We ran GGA-PBEsol on a TaCu₅(110) slab (P4/mmm) (film thickness 7.7 Å) and found that its electron work function is 4.63 eV.
When Ir₃PtB₈ (Fmm2) is calculated with PET-OMAD-S (machine-learned potential), the polycrystalline transverse sound velocity is 2.343 km/s and the θD^el is 372.7 K.
We ran r2SCAN+D3(BJ) on a 2D sheet of Hf₃VS₄Se₄ (Pm) (2L) and found that its net magnetic moment μ is 0.09 Bohr magnetons per atom.
When Sc₃Ir₂Zn (P4/mmm) is calculated with r²SCAN, the theoretical bandgap energy is 0.00 eV.
When a (101̄0) slab of Mg₃Y₂Au₄ (~8 Å thick, indexed on the ordered crystal's axes, outermost Au replaced by Ag) is calculated with r²SCAN, the electron work function is 3.38 eV.
When a Mg₂ZnO₃(001) slab (P4/nmm) (film thickness 12.7 Å) is calculated with GGA-PBEsol, the theoretical bandgap energy is 1.54 eV.
We ran r²SCAN on USbTe (P4/nmm) and found that its DOS within ~0.2 eV of EF is 0.728 states/eV per atom, its spin polarization near the Fermi level is 73.33 % and its largest atomic spin magnetic moment is 2.570 μ_B. In the lab, USbTe (P4/nmm) shows an ordered moment of 1.93 μB (tetragonal P4/nmm, single crystal, for U, magnetization).
When a Zn dopant on an Au site (Zn_Au) in BaAu (Pnma) (sublattice concentration 1/16) is calculated with GGA-PBEsol, the energy of substitution is 1.03 eV.
We ran HSEsol on a ZnAlNO(100) slab (Pca2₁) (film thickness 11.0 Å) and found that its electron affinity (EA) is 3.29 eV.
When a Ti₄CrGa₃(100) slab (I4/mmm) (film thickness 4.3 Å) is calculated with HSE06, the theoretical bandgap energy is 0.00 eV.
When a Hf dopant on an In site (Hf_In) (site 1 of 2) in In₂GaAl₃P₆ (P3m1) (sublattice concentration 1/6) is calculated with LAK (remark: doubtful: the moment doesn't fit the electron count, so bands are partly filled on this k-mesh), the theoretical largest energy gap near the Fermi level is 1.421 eV and the theoretical energy of the lowest unoccupied state relative to the highest occupied state is 0.000 eV.
When a neutral In vacancy in InPO4 (I41/amd) (36-atom cell) is calculated with DD-r2SCANH, the theoretical largest energy gap near the Fermi level is 2.942 eV, the theoretical energy of the lowest unoccupied state relative to the highest occupied state is 0.000 eV, the total spin magnetic moment of the cell is 3 μ_B and the largest atomic spin magnetic moment is 0.440 μ_B. Experiment gives undoped InPO4 (orthorhombic, Cmcm) a band gap of 4.5 eV.
We ran LDA on the (110) surface of K3ReH6 (Fm-3m) (9.0 Å film) and found that its largest atomic spin magnetic moment is 0.423 μ_B.
When a Hf dopant on a Ti site (Hf_Ti) in TiNi₂ZnAl₄ (C2/m) (sublattice concentration 1/4) is calculated with HSE06, the DOS within ~0.4 eV of EF is 0.309 states/eV per atom.
When a neutral N vacancy in ZnHfN2 (I-42d) (32-atom cell, from the pure elements) is calculated with BEEF-vdW (remark: doubtful: it includes the strain energy of another functional's geometry), the formation energy is 3.31 eV.
We ran SOGGA on a neutral H interstitial in L12 CrPd3 (Pm-3m) (32-atom cell, Cr-rich) (remark: doubtful: it includes the strain energy of another functional's geometry) and found that its formation energy is -0.25 eV.
When a TaW₂Mo(110) slab (P4mm) (film thickness 6.7 Å) is calculated with PET-OMat-S (machine-learned potential), the surface formation energy is 3.00 J/m2.
When MgCdZn₂Si₂O₈ (Pm) is calculated with WC (remark: doubtful: it includes the strain energy of another functional's geometry), the excess enthalpy over a mechanical mixture of P2/m CdZnSiO₄ and P2/m MgZnSiO₄ is 6.219 meV atom⁻¹.
When In₂AlAs₃ (P1) is calculated with HSE06, the theoretical largest energy gap near the Fermi level is 1.028 eV and the theoretical energy of the lowest unoccupied state relative to the highest occupied state is 1.028 eV.
We ran r2SCAN+D3(BJ) on a Ge dopant on an As site (Ge_As) in K₂NaInAs₂ (C2/c) (sublattice concentration 1/8) and found that its total spin magnetic moment of the cell is 1 μ_B and its largest atomic spin magnetic moment is 0.279 μ_B.
We ran GGA-PBEsol on a (110) slab of Cs₂In₂As₂S (~12 Å thick, indexed on the ordered crystal's axes, outermost Cs replaced by Rb) and found that its theoretical bandgap energy is 1.00 eV.
We ran B1WC on a neutral O vacancy (V_O) (next to 3 Mg and 1 Sn) in Mg₃CdSn₂O₈ (Imm2) (calculated in a cell of 28 atoms) and found that its theoretical largest energy gap near the Fermi level is 2.285 eV and its theoretical energy of the lowest unoccupied state relative to the highest occupied state is 2.285 eV.
When Sb substituting for Al in TiCu2Al (Fm-3m) (1 in 8) is calculated with r²SCAN (remark: doubtful: it includes the strain energy of another functional's geometry), the energy of substitution is 1.55 eV.
We ran r²SCAN on Re substituting for W (site 2 of 3) in TiW7 (P-4m2) (1 in 28) and found that its cell parameter a is 5.059 angstrom, its unit-cell parameter c is 5.018 angstrom, its ⟨dNN⟩ (dopant site, 14-fold coordination) is 2.930 angstrom and its atomic volume change ΔΩ/Ω0 is -0.255 %.